Computed values

formula  symmetry  system  theory  calculated band gap [eV]  observed
fergusonite LuTaO4  C2/c  -1.6% (001) biaxial strain  r2SCAN50+SOC  9.1  -
hexagonal TiS2 (titanium sulfide)  P63mc  -  OFR2  0.2  TiS2 (C6 (CdI2 type), P-3m1): optical gap = 0.7 eV (298 K, near-stoichiometric, slightly Ti-rich)
hexagonal LiIO3  P63  -0.8% (0001) biaxial strain  GGA-PBEsol  3.2  unstrained LiIO3 (P63): band gap = 4.43 eV (experimental indirect gap at room temperature)
Sn2ZrSe6  R-3  -2.4% biaxial strain in the (0001) plane  HSE06+D3(BJ)  0.9  -